{"compound": "TiSn3O8", "space_group": "C222, no. 21", "system": "neutral Ti-on-Sn antisite defect (Ti_Sn) (site 1 of 2), simulation box of 36 atoms", "method": "DFT (PBE)", "theoretical max. energy gap near EF [eV]": 2.422, "theoretical ε(lowest unoccupied) − ε(highest occupied) [eV]": 2.422}
{"compound": "NaLaOSe", "space_group": "R3m, no. 160", "system": "neutral Cu at an interstitial site (Cu_i), simulation box of 28 atoms", "method": "DFT (PBE)", "theoretical max. energy gap near EF [eV]": 1.502, "theoretical ε(lowest unoccupied) − ε(highest occupied) [eV]": 0.000}
{"compound": "HfSnSi2O8", "space_group": "I-4m2", "system": "Al substituting for Si (site 1 of 2), 1 in 6", "method": "DFT (PBE)", "theoretical max. energy gap near EF [eV]": 2.843, "theoretical ε(lowest unoccupied) − ε(highest occupied) [eV]": 0.000}
{"compound": "Fe2TeSO8F2", "space_group": "C2, no. 5", "method": "HSE06 hybrid DFT", "theoretical max. energy gap near EF [eV]": 3.842, "theoretical ε(lowest unoccupied) − ε(highest occupied) [eV]": 3.842, "maximum spin magnetic moment on a single atom [Bohr magnetons]": 4.057}
{"compound": "Ga2AlN3", "space_group": "P3m1", "system": "As substituting for N (site 3 of 6), 1 in 18", "observed": "Ga2AlN3 (alloy, P63mc): band gap = 4.09 eV (film, photoluminescence peak)", "method": "WC", "theoretical max. energy gap near EF [eV]": 1.538, "theoretical ε(lowest unoccupied) − ε(highest occupied) [eV]": 1.538}
{"compound": "CdAlGaS4", "space_group": "P2, no. 3", "system": "Hg substitutional on Cd (Hg_Cd) (site 2 of 2), 1/4 substitution", "method": "HSE06@PBE", "theoretical max. energy gap near EF [eV]": 3.108, "theoretical ε(lowest unoccupied) − ε(highest occupied) [eV]": 3.108}
{"compound": "BaSrPI", "space_group": "R3m", "system": "neutral I interstitial, 28-atom cell", "method": "DFT (PBE)", "theoretical max. energy gap near EF [eV]": 0.707, "theoretical ε(lowest unoccupied) − ε(highest occupied) [eV]": 0.000}
{"compound": "CaPbB4C4", "space_group": "I422", "system": "neutral Pb-on-Ca antisite, 40-atom cell", "method": "HSEsol", "theoretical max. energy gap near EF [eV]": 0.680, "theoretical ε(lowest unoccupied) − ε(highest occupied) [eV]": 0.680}
{"compound": "LaYAl2O6", "space_group": "R32, no. 155", "method": "B3LYP", "theoretical max. energy gap near EF [eV]": 6.653, "theoretical ε(lowest unoccupied) − ε(highest occupied) [eV]": 6.653}
{"compound": "Ba3ZrTi2O9", "space_group": "Amm2", "system": "P substituting for O (next to 2 Ti), 11.1% P", "method": "HSE06 hybrid DFT", "remark": "doubtful", "theoretical max. energy gap near EF [eV]": 1.906, "net spin magnetisation per cell [Bohr magnetons]": 0.000, "maximum spin magnetic moment on a single atom [Bohr magnetons]": 0.000}
{"compound": "rhombohedral CrCl3", "observed": "optical gap = 1.76 eV (single crystal, low-temperature absorbance), ordered moment = 2.86 μB (single crystal, for Cr, 5.5 K, single-crystal neutron diffraction)", "method": "HSE06 hybrid DFT", "theoretical max. energy gap near EF [eV]": 3.971, "theoretical ε(lowest unoccupied) − ε(highest occupied) [eV]": 3.971, "maximum spin magnetic moment on a single atom [Bohr magnetons]": 2.996}
{"compound": "Mg4SnSiO8", "space_group": "P2/m", "method": "HSE06@PBE", "theoretical max. energy gap near EF [eV]": 5.043, "theoretical ε(lowest unoccupied) − ε(highest occupied) [eV]": 5.043}